Simulation summary

crystal	symmetry	system	experiment	theory	remark	result
AuAgLa4Si4	Cm	-	-	HSEsol	-	density of states within about 0.4 eV of the Fermi level 0.509 states/eV per atom
Mg2SrP2O8	P-3	-	-	DFT (r2SCAN)	doubtful	hole mass (harmonic mean over directions) 4.797 m_e
InTl3Sc4Se8	R-3m	-	-	r2SCANh+SOC	-	energy of mixing from ScInSe2 and ScTlSe2 in the R-3m structure 0.374 meV/atom
V3SrO8	C2/m	(1 0 0)-oriented surface, 4.3 Å slab	-	DFT (r2SCAN)	-	electron affinity 5.60 eV
Pt2Ta	I4/mmm	-	-	DFT (LDA)	without LO-TO splitting	highest zone-center phonon frequency 181 cm-1
Al8Mo2TaTi	Imm2	neutral vacancy on the Al sublattice (next to 8 Al, 2 Mo, 1 Ta and 1 Ti), 36-site supercell, all Δμ = 0 relative to the elemental phases	-	BLYP	doubtful: it includes the strain energy of another functional's geometry	formation energy 0.48 eV
LaH2Cl	R-3m	-	-	rVV10	without LO-TO splitting	highest zone-center phonon frequency 1111 cm-1
WTaS3Se	-	two-dimensional (2D) nanosheet	-	DFT (r2SCAN)	-	density of states within about 0.4 eV of the Fermi level 0.365 states/eV per atom
MnP-type WP	-	(1 1 0)-oriented surface, 7.0 Å slab	-	DFT (PBEsol)	-	density of states within about 0.2 eV of the Fermi level 0.501 states/eV per atom
Ag3AsS4	Pmn2_1	(1 0 0)-oriented surface, 7.7 Å slab	-	DFT (PBEsol)	-	surface energy 0.30 J/m2
Li3SbNi2O6	C2/m	-	ordered moment = 1.62 μB (for Ni, at a low temperature, by neutron diffraction, on a powder)	DFT (r2SCAN)	-	largest spin moment on one atom 1.660 μB
Ga2Au2CaSr	C2/m	-	-	DFT (PBEsol)	-	lattice constant a 7.876 Å; lattice constant b 4.549 Å; lattice constant c 7.532 Å; density 8.137 g/cm³; mean distance to the nearest neighbour 2.828 Å; mean distance from Sr to its 14 nearest neighbours 3.441 Å
GaIn5As6	P3m1	-	-	DFT (r2SCAN)	-	lattice constant a 4.259 Å; lattice constant c 21.06 Å
TaZr7C4N4	Pm	Hf replacing Zr (site 3 of 7), 1/21 substitution	-	HSEsol	-	density of states within about 0.4 eV of the Fermi level 0.235 states/eV per atom
ZnV2N	P6_3/mmc	(10-10)-oriented surface, 7.4 Å slab	-	DFT (r2SCAN)	-	calculated band gap 0.00 eV
CuIrO4	I4_1md	(1 1 0)-oriented surface, 6.6 Å slab	-	DFT (r2SCAN)	-	surface energy 1.48 J/m2